First-principles data

| Compound | Space group | System | lab value | Theory | Volume per atom [A^3/atom] |
|---|---|---|---|---|---|
| ordered W<sub>0.5</sub>Mo<sub>0.5</sub>GeSi | P4mm | - | - | DFT-PBEsol | 14.1 |
| ordered Si<sub>0.5</sub>Ge<sub>0.5</sub> | P-6m2 | - | - | GFN1-xTB (tight binding) | 23.2 |
| hcp yttrium | P6<sub>3</sub>/mmc | (11-20)-plane biaxial strain: +0.75% | unstrained Y (P63/mmc): volume 33.01 Å³/atom (diffraction) | MEAM (force field) | 33.5 |
| ZnO | F-43m | at 10 GPa | ZnO (P63mc) at ambient pressure: volume 11.90 Å³/atom (293 K, diffraction) | PET-OMat-S+D3(BJ) (machine-learned potential) | 11.4 |
| BaAlGeH | P3m1 | - | volume 21.32 Å³/atom (300 K, diffraction) | PET-OMAD-S (machine-learned potential) | 20.8 |
| RhCuAl<sub>2</sub> | P4/mmm | - | - | DFT (LDA) | 12.7 |
| B3 beryllium selenide | - | - | - | DFT-PBEsol | 16.9 |
| CuRhO2 | R-3m | - | volume 11.71 Å³/atom (diffraction) | DFT-PBEsol | 10.0 |